Computed values

Ge3 N8 Si3 (Imm2, no. 44), neutral Si vacancy (VSi) (4-fold site), 28-atom simulation cell, with respect to the elemental phases
functional: GGA-PBEsol
remark: doubtful: it includes the strain energy of another functional's geometry
formation energy: 8.81 eV

hcp Ru (P63/mmc), (0001) surface, 8.5 Å film
functional: GGA-PBE
work function φ: 4.99 eV
experiment: work function 5.4 eV (hcp, single crystal, (0001) face)

ZB indium phosphide, (110) surface plane, thickness t = 6.3 Å
functional: GGA-PBE
ionization potential (IP): 5.22 eV
experiment: ionisation energy 5.69 eV ((110) face, photoelectric threshold)

ZnAl<sub>2</sub> intermetallic (P-3m1, no. 164), (10-10) surface plane, thickness t = 14.5 Å
functional: GGA-PBEsol
average nearest-neighbor distance ⟨d<sub>NN</sub>⟩: 2.704 Å
separation of the film's two opposite outermost atomic planes: 13.86 Å
shortest interatomic distance: 2.660 Å

LaLuTa2O8 (C2), Nb substituting for Ta (site 1 of 2), 1 in 4
functional: HSE06@PBE
calculated widest gap in the density of states around E<sub>F</sub>: 5.691 eV
calculated E<sub>gap</sub> (HOMO-LUMO): 5.691 eV

HfPtBi intermetallic (I4mm, no. 107)
functional: GGA-PBEsol
density of electronic states g(E) within roughly 0.4 eV on either side of the Fermi level: 0.483 states/eV per atom

GaAl intermetallic (Cmmm, no. 65), (100) surface plane, thickness t = 18.2 Å
functional: GGA-PBEsol
work function φ: 4.21 eV

manganese vanadium phosphide (MnVP<sub>2</sub>) (Pmn2<sub>1</sub>, no. 31)
functional: GGA-PBEsol
lattice constant a: 3.072 Å
b-axis lattice constant: 5.277 Å
lattice parameter c: 5.930 Å
D<sub>calc</sub>: 5.798 g/cm3
average nearest-neighbor distance ⟨d<sub>NN</sub>⟩: 2.300 Å
shortest interatomic distance: 2.293 Å

Cd2Mg3ZnO6 (P1)
functional: MACE-MPA-0 (machine-learned potential)
formation energy from the elements: -2.00 eV/atom

Nb4C3 (R-3m), neutral N interstitial, 28-atom cell, Nb-rich
functional: GGA-PBE
remark: doubtful: it includes the strain energy of another functional's geometry
formation energy: -2.31 eV

Pt<sub>3</sub>CuAl<sub>4</sub> intermetallic (R3, no. 146), substitutional Cd on the Al site (CdAl) (next to 2 Cu and 5 Pt), dopant: Cd, 6.25%
functional: GGA-PBE
density of electronic states g(E) within roughly 0.4 eV on either side of the Fermi level: 0.181 states/eV per atom

L21 Ru<sub>2</sub>FeSn, (110) surface plane, thickness t = 8.7 Å
functional: GGA-PBEsol
density of electronic states g(E) within roughly 0.2 eV on either side of the Fermi level: 1.037 states/eV per atom
spin polarisation in the vicinity of the Fermi level: 24.98 %
maximum local spin moment: 2.887 Bohr magnetons

iridium palladium nickel germanide (IrPd<sub>2</sub>NiGe<sub>2</sub>) (P2<sub>1</sub>/m, no. 11), (010) surface plane, thickness t = 3.8 Å
functional: GGA-PBE
work function φ: 4.80 eV

rhodium cobalt silicide (RhCo<sub>3</sub>Si<sub>4</sub>) (R3, no. 146), substitutional Ge on the Si site (GeSi) (next to 6 Co, 1 Rh and 6 Si), substitution level 1/16
functional: rev-vdW-DF2
remark: doubtful: it includes the strain energy of another functional's geometry
substitutional energy: 0.91 eV

hafnium zirconium oxide (HfZr<sub>3</sub>O<sub>8</sub>) (Pmm2, no. 25)
functional: PBE0
calculated widest gap in the density of states around E<sub>F</sub>: 6.546 eV
calculated E<sub>gap</sub> (HOMO-LUMO): 6.546 eV

strontium magnesium oxide (SrMgO<sub>2</sub>) (Pnma, no. 62), (001) surface plane, thickness t = 5.7 Å
functional: GGA-PBE
EA: 2.31 eV

Bi1 Sb1 Te3 (P2/m, no. 10)
functional: PBE+D3
V/N: 34.1 Å3/atom

PdSeO<sub>3</sub> (palladium selenite) (P2<sub>1</sub>/m, no. 11), free-standing 2D crystal, 1 layer thick
functional: optB88-vdW
hole conductivity effective mass (directional harmonic mean): 1.984 mₑ

hexagonal yttrium oxysulphide, (11-20) surface plane, thickness t = 7.6 Å
functional: GGA-PBE
calculated band gap: 2.60 eV
experiment: bulk Y2O2S (P-3m1): band gap 4.6 eV

Sn3Ge7 (Cm)
functional: DFT-LDA
density of electronic states g(E) within roughly 0.4 eV on either side of the Fermi level: 0.115 states/eV per atom

ruthenium palladium nickel germanide (RuPd<sub>2</sub>NiGe<sub>2</sub>) (P-4m2, no. 115)
functional: GGA-PBE
lattice constant a: 3.697 Å
lattice parameter c: 6.476 Å
D<sub>calc</sub>: 9.714 g/cm3
average nearest-neighbor distance ⟨d<sub>NN</sub>⟩: 2.454 Å
shortest interatomic distance: 2.447 Å

barium strontium oxide (BaSr<sub>4</sub>O<sub>5</sub>) (Immm, no. 71)
functional: GGA-PBE
remark: doubtful
hole conductivity effective mass (directional harmonic mean): 0.874 mₑ

NiCuAl (P3m1)
functional: GGA-PBEsol
lattice constant a: 2.642 Å
lattice parameter c: 5.957 Å

Al5 In1 Se3 Te3, free-standing 2D crystal
functional: HSE06@PBE
calculated band gap: 2.41 eV